scheelite HfGeO4
functional: LDA (VWN)
calculated minimum direct energy gap: 4.299 eV

HfWSi in P-62m
functional: DFT-r2SCAN
formation energy: -0.5 eV per atom

PdNi3Ba2P8 in P-4m2, no. 115
functional: DFT-r2SCAN
volumetric mass density: 5.283 g/cm^3
average nearest-neighbor distance ⟨dNN⟩: 2.370 Å
cell parameter a: 6.592 Å
lattice constant c: 5.822 Å
⟨d⟩ from the Pd site to its 4 NNs: 2.355 Å

Cd2PbSnBr4I4 in P-1, no. 2, (100) biaxial strain, ε = +2.25%
functional: rVV10
V/N: 37 A^3/atom

TlLi2AsS4 in I-42m, no. 121, (100) biaxial strain, ε = +0.5%
functional: DFT-r2SCAN
V/N: 23 A^3/atom

Hf3Sc5C8 in R-3m, no. 166
functional: DFT-PBEsol
V/N: 12 A^3/atom

AgC2N3 in Pnma, at 8 GPa
functional: DFT-PBEsol
harmonic average of the effective mass of holes over crystal directions: 1.701 m0

Mo2CoSi2 in C2/m, no. 12
functional: TM
DOS within ~0.2 eV of EF: 0.678 states/eV per atom

Cu3SrBaO5 in C2/m, no. 12, C2/m ordering, 100% unlike pairs
functional: DFT (LDA)
DOS within ~0.4 eV of EF: 0.318 states/eV per atom

Au5CdP in P4/mmm, no. 123
functional: DFT-PBEsol
remark: without LO-TO splitting
highest Γ-point phonon frequency: 214 cm^-1

wurtzite MgSe, uniaxial [1-100] strain of -0.75%
functional: DFT-PBEsol
static εr: 7

In4GaAsSb4 in Cm, no. 8
functional: MACE-MPA-0 (machine-learned potential)
G_Hill: 19.38 GPa
Hill-averaged Young's modulus: 50.67 GPa
νH: 0.307
HV (empirical estimate): 2.927 GPa
longitudinal acoustic velocity (polycrystalline average): 3.588 km/s
vt (polycrystal): 1.893 km/s

Ni4CoSr in P-6m2, no. 187
functional: PET-OMat-S (machine-learned potential)
V/N: 14 A^3/atom

Au2MnCd in Fm-3m, no. 225
functional: DFT-PBEsol
formation energy: 0.0 eV per atom

AlAg2 in Pmmn, no. 59, (001) biaxial strain, ε = -1.5%
functional: DFT-HSE06
DOS within ~0.2 eV of EF: 0.288 states/eV per atom

Cd2Hg4Se3S3 in P1, +1% biaxial strain in the (010) plane
functional: DFT-HSE06
calculated minimum direct energy gap: 0.590 eV
E_strained − E_unstrained: 1.380 meV per atom
mean in-plane stress σ∥ (positive = tensile): 0.935 GPa

MgIn2O4 in Cmce
functional: SevenNet-l3i5 (machine-learned potential)
V/N: 13 A^3/atom

CrCo2PdN in P4/mmm, +1.6% uniaxial strain along [001]
functional: DFT-r2SCAN
calculated band gap: 0.0 eV

Ga2TiMg in P4/mmm, no. 123
functional: TM
V/N: 16 A^3/atom

CrSCl in P3m1, no. 156, at a pressure of 2 GPa
functional: rev-vdW-DF2+SOC
maximum spin magnetic moment on a single atom: 2.898 μ_B
largest orbital moment magnitude on any atom: 0.017 μ_B

PdSr3 in P6_322, no. 182
functional: MACE-MPA-0 (machine-learned potential)
formation energy: -0.4 eV per atom

Ni6CoSb in P4/mmm, no. 123, (110) biaxial strain, ε = +0.5%
functional: GAM
total magnetic moment per atom: 0.6 μB per atom

NiAs-type BaO in P63/mmc, -1% biaxial strain in the (10-10) plane
functional: r²SCAN+D4
V/N: 20 A^3/atom

Sc2Te in P63mc
functional: WC
DOS within ~0.2 eV of EF: 1.408 states/eV per atom

Zn2Cr4CP in P-3m1, no. 164
functional: DFT-r2SCAN
remark: doubtful: it relaxed to a cell whose proportions differ from the given one's by over 8%
total magnetic moment per atom: 1.0 μB per atom

ZrS in P4/nmm, no. 129, (110) biaxial strain, ε = +1.5%
functional: vdW-DF3-opt2
DOS within ~0.2 eV of EF: 0.710 states/eV per atom
Fermi velocity averaged over the Fermi surface: 4.565 10⁵ m/s
E_strained − E_unstrained: 7.281 meV per atom
mean in-plane stress σ∥ (positive = tensile): 4.363 GPa

C3H5N3O8 in Cmc2_1, no. 36, (001) biaxial strain, ε = -1.5%
functional: PET-OMat-S+D3(BJ) (machine-learned potential)
V/N: 10 A^3/atom
expt.: unstrained C3H5N3O8 (Cmc21): volume = 10.48 Å³/atom (293 K, diffraction)

Cu5Ir in R32, no. 155, (10-10) biaxial strain, ε = -2.25%
functional: DFT-r2SCAN
DOS within ~0.2 eV of EF: 0.428 states/eV per atom
E_strained − E_unstrained: 9.434 meV per atom
mean in-plane stress σ∥ (positive = tensile): -5.261 GPa

IrMo3V4 in P4/mmm, no. 123
functional: DFT-r2SCAN
V/N: 14 A^3/atom

Cr2S3Se in P3m1
functional: PBEsol+DMFT
maximum long-time d-shell magnetic moment in the paramagnetic phase: 0.110 μ_B
largest instantaneous d-shell moment m_inst: 1.950 μ_B

In2PdBr4Cl2 in I4/mmm, no. 139
functional: DFT-r2SCAN
V/N: 29 A^3/atom

GaNi3 in I4/mmm, no. 139, uniaxial [110] strain of +1.5%
functional: DFT (LDA)
remark: doubtful: the average over energy may be far from the value at the Fermi level itself, and can even change the other way
DOS within ~0.2 eV of EF: 1.206 states/eV per atom